[our DFT code (r²SCAN)] aluminum-doped 4H-SiC with a doping concentration of 10^20.2 cm⁻³, annealed at 1200 °C after growth at 1700 °C, an anion share of 1 and a hydrogen pressure of 10^−1 bar (remark: hydrogen from H2 or its compound with the anion, whichever gives it the lower chemical potential): log₁₀ of the valence-band hole concentration in cm⁻³ = 19.77, common logarithm of the compensating charge per cubic centimetre = 15.64, dopant supersaturation = 0.0159 eV
[PBE] B2 rhodium aluminide (Pm3̄m): net spin moment = 0.00 μB/atom
[r2SCAN] rhenium diboride(0001) (P6₃/mmc): surface energy per unit area = 1.73 J/m^2
[r²SCAN+rVV10] orthorhombic BVO: net spin moment = 0.00 μB/atom
[r²SCAN+rVV10] NaBaP(101̄1) (P6̄2m) (remark: may be polar): surface energy per unit area = 0.71 J/m^2
[r2SCAN] configuration 615006 of the −1 charge state of the defect formed in silicon by removing 3 host atom(s) and introducing 1 boron atom(s): total energy change from the initial state = -1.22 eV
[r2SCAN] SrNi₂B₂(001) (I4/mmm), different cut, spin-unpolarized: surface energy per unit area = 1.43 J/m^2
[r2SCAN] Pd5SnP (P4/mmm): net spin moment = 0.00 μB/atom
[r²SCAN+rVV10] monazite-type BiPO4 (P21/c): density = 6.89 g/cm3, ΔE vs. competing phases = -104 meV atom⁻¹, cohesive energy (E_coh) = 5.07 eV/atom; vs experiment: BiPO4 (P21/m): density 6.323 g/cm³
[r²SCAN+rVV10] Cd₃(OH)₆·2H₂O (C2/m): V/N = 8.9 A^3/atom
[r²SCAN+rVV10] Cs3CaSnCl7 (I4mm): density = 3.24 g/cm3, ΔE vs. competing phases = 19 meV atom⁻¹, cohesive energy (E_coh) = 3.64 eV/atom
[HSE06] Sm2O3 (Cmc21) (remark: 4f levels left out): calculated band gap = 4.57 eV; vs experiment: Sm2O3 (cubic, Ia-3): band gap 5.0 eV
[VASP (RPBE)] Pd(111) (ε = −1%, T = 200 °C): normalized first moment of the d-projected DOS = -1.57 eV, minimum exchange energy with the second layer = 0.00 eV, metal–adsorbate stretching frequency of CO adsorbed atop = 443 1/cm, desorption temperature = 495 K
[r²SCAN+rVV10] La₄In(101) (I4/m): E_vac − EF = 2.78 eV
[r2SCAN] BaOsF6 (R-3): density = 6.39 g/cm3, ΔE vs. competing phases = -23 meV atom⁻¹, cohesive energy (E_coh) = 4.76 eV/atom
[PBE] CsLi₂Pt₆ (P6̄2m): formation enthalpy = -0.34 eV/atom
[r2SCAN] PrNiHgH₂(101̄2) (P6₃/mmc), different cut, spin-unpolarized: E_vac − EF = 3.47 eV
[the study of doping limits (r²SCAN, against HSE06's band edges)] Li3La2P3 (R-3m): VBM-referenced Fermi energy at the hole-doping limit = -0.54 eV, n-type doping limit below the CBM = -1.10 eV
[r2SCAN] tetragonal barium tungstate: clamped-ion permittivity ε∞ computed with the r2SCAN functional = 3.27
[r²SCAN+rVV10] BaIr₂B₂ (I4/mmm): net spin moment = 0.00 μB/atom
[LDA] HfSiO4 (I41/amd): V/N = 10.5 A^3/atom; vs experiment: volume 10.73 Å³/atom (diffraction)
[r2SCAN] K₆MgO₄ (P6₃mc): net spin moment = 0.00 μB/atom
[HSE06] Cs₂PbO₂ (P2₁/c): calculated smallest direct gap = 3.18 eV
[r²SCAN+rVV10] NaCl-type thorium monoarsenide: formation enthalpy = -1.60 eV/atom